First-principles data

| Crystal | Space group | Theory | Result | experiment |
|---|---|---|---|---|
| SiI₃ | R-3 | r²SCAN+rVV10 | distance to the next valence band 0.01 eV | - |
| CaPtAl₃ intermetallic | Pnma | DFT (r2SCAN) | formation energy -0.77 eV per atom | - |
| strontium zinc cobalt oxide (Sr₃ZnCoO₆) | C2/c | r²SCAN+U | bulk over shear modulus 2.18; longitudinal sound speed 5.98 km/s; transverse sound speed 3.19 km/s; mean sound speed 3.57 km/s; Debye temperature 453 K; minimum lattice thermal conductivity 1.3 W/(m K) | - |
| ZrAgGa | P-62m | DFT (r2SCAN) | permittivity at 633 nm (ε1) 2.8; permittivity at 633 nm (ε2) 23 | - |
| lanthanum nickel silver carbide (La₂NiAgC) | P4/mmm | DFT (r2SCAN) | colour CIELAB (L*) 79; colour CIELAB (a*) -9; colour CIELAB (b*) 8; colour CIELAB (C*) 12 | - |
| MgCoTi(PO4)3 | R3c | r²SCAN+U | calculated least direct gap 1.68 eV | - |
| SrPd₅In₇ intermetallic | Imm2 | DFT (r2SCAN) | nearest neighbours (Pd–In) 2.72 Å; nearest neighbours (In–In) 2.91 Å; nearest neighbours (Sr–In) 3.18 Å | - |
| strontium magnesium rhodium phosphide (Sr₂MgRh₄P₃) | P-4m2 | DFT (r2SCAN) | mean interband ε2 from 800 to 2500 nm 32 | - |
| cadmium indium plutonium bromide (CdInPuBr₆) | P-31c | r²SCAN+rVV10 shifted to the HSE06 gap | refractive index at 589 nm (across c) 2.00; refractive index at 589 nm (along c) 1.98 | - |
| Pd2PtAg2Au2 | C2/m | DFT (r2SCAN) | calculated band gap with spin-orbit coupling 0.00 eV | - |
| SrAg2Si2 | I4/mmm | DFT (r2SCAN) | volume 20.2 Å³ per atom | volume 20.11 Å³/atom (diffraction) |
| FeRh₂Ir₂ intermetallic | Immm | DFT (r2SCAN) | states at Fermi level with spin-orbit coupling 0.95 per eV per atom; cohesive energy with spin-orbit coupling 5.64 eV/atom | - |